DFT-PBE predicts that the (11-20) face of O3ScY [P3m1, no. 156] (5.3 Å film) has a computed band gap of 2.73 eV. Measurements on O3ScY (phase not stated) find a band gap of 5.8 eV (film, co-sputtered on Ge).
DFT-PBEsol gives ilmenite-type AsLiO3 a computed band gap of 3.64 eV.
HSE06@PBE gives the (001) face of ordered Ge0.5Si0.5O2 [P-421m, no. 113] (5.6 Å film) a computed band gap of 4.86 eV.
r²SCAN+D4 gives a free-standing 2D crystal of Bi2Te3 [R-3m, no. 166] (2 layers) a computed band gap of 0.93 eV. Experiment gives Bi2Te3 (rhombohedral tetradymite, R-3m) a band gap of 0.14 eV (film, 10 layers, 300 K, ARPES).
revTPSS predicts that a free-standing 2D crystal of beta-InSe [P63/mmc, no. 194] (1 layer) has a computed band gap of 1.80 eV. In experiments on bulk InSe (P63/mmc), the band gap is 1.34 eV (single crystal, 17 K, optical absorption edge).
DFT-PBE predicts that the (010) face of ordered Hf0.5Ti0.5O2 [Pc, no. 7] (9.4 Å film) has a computed band gap of 2.92 eV. In experiments on Hf0.5Ti0.5O2 (orthorhombic, Pbcn), the optical gap is 3.42 eV (nanostructure, nanocrystalline sputtered film, allowed indirect transition, optical transmission).
DFT-HSE06 gives BaO6PbZr2 [Pmm2, no. 25] a computed band gap of 4.88 eV.
vdW-DF-cx predicts that the (010) face of ordered In0.25Ga0.25Al0.5P [Cm, no. 8] (9.8 Å film) has a computed band gap of 0.99 eV.
DFT-PBEsol predicts that ordered SiS0.25Se1.75 [C2, no. 5] has a computed band gap of 2.41 eV.
HSE06@PBE predicts that the (0001) face of alpha-quartz O2Si [P3121, no. 152] (9.1 Å film) has a computed band gap of 5.63 eV. As measured, O2Si (P3221) has an optical gap of 8.5 eV (the onset of absorption, not the exciton's peak, at 80 K, by optical absorption, on a single crystal).
DFT-HSE06 predicts that ordered Sn0.25Ge0.25Si0.5O2 [P1, no. 1] has a computed band gap of 5.02 eV.
PBE0@PBE predicts that KNbS3 [R3m, no. 160] has a computed band gap of 2.10 eV.
optB86b-vdW predicts that the (10-10) face of hcp Sr [P63/mmc, no. 194] (7.2 Å film) has a computed band gap of 0.00 eV. As measured, bulk Sr (phase not stated) has a band gap of 0 eV (metallic, no gap).
DFT-PBEsol predicts that the (11-20) face of AlAsGaN [P3m1, no. 156] (5.4 Å film) has a computed band gap of 0.48 eV.
PBE+D3(BJ) gives a sheet of Sn2S3Se [Cm] (1 layer) a computed band gap of 1.07 eV.
DFT-PBEsol predicts that the (11-20) face of AgCrTe2 [P-3m1, no. 164] (8.3 Å film) has a computed band gap of 0.00 eV.
optB88-vdW gives a sheet of Sb4SeSTe4 [Pm] (2 layers) a computed band gap of 0.44 eV.
DFT (LDA) gives the (110) face of 3C-CSi (6.2 Å film, hydrogen-capped) a computed band gap of 2.43 eV. Measurements on bulk CSi (3C, F-43m) find a band gap of 2.2 eV (bulk).
HSE06@PBE predicts that ordered Hf0.75Zr0.25O2 [I-42m, no. 121] has a computed band gap of 6.39 eV.
DFT-PBEsol gives S3Se [Im-3m, no. 229] a computed band gap of 0.00 eV.
DFT-HSE06 gives rock salt MgSe [Fm-3m, no. 225] a computed band gap of 2.61 eV. In experiments on MgSe (zincblende, F-43m), the band gap is 4.0 eV.
DFT-PBE predicts that the (110) surface of Heusler LiAg2Sn [Fm-3m] (6.9 Å film) has a computed band gap of 0.00 eV.
PBE0@PBE predicts that the (001) face of Ge (4.3 Å film, hydrogen-capped) has a computed band gap of 3.86 eV.
DFT-PBE predicts that Al2Ga2N3P [P3m1, no. 156] has a computed band gap of 0.00 eV.
vdW-DF-cx gives CuPt-ordered In0.5Ga0.5Sb a computed band gap of 0.00 eV. Experiment gives In0.5Ga0.5Sb (alloy, F-43m) a band gap of 0.34 eV.
BLYP gives Ag8F3O [P-3m1, no. 164] a computed band gap of 0.00 eV.
DFT-HSE06 gives STeW [C2/m, no. 12] a computed band gap of 1.19 eV.
vdW-DF-cx predicts that the (001) face of AlO4P [P21, no. 4] (13.5 Å film) has a computed band gap of 4.49 eV. In experiments on bulk AlO4P (phase not stated), the optical gap is 8.1 eV.
DFT-PBE gives a (010) film of CrAs (about 7 Å thick, with P for the outermost As) a computed band gap of 0.00 eV.
DFT-HSE06 gives the (11-20) face of alpha-Bi2Mg3 [P-3m1, no. 164] (4.7 Å film) a computed band gap of 1.47 eV. Experimentally, Bi2Mg3 (amorphous) has a band gap of 0.15 eV (film).
rSCAN gives a (010) slab of TaW (about 9 Å thick ({110} on the underlying cubic axes)) a computed band gap of 0.00 eV.
DFT-PBEsol gives the (001) face of In [Fm-3m, no. 225] (21.1 Å film) a computed band gap of 0.00 eV. As measured, bulk In (phase not stated) has a band gap of 0 eV (a metal, no gap).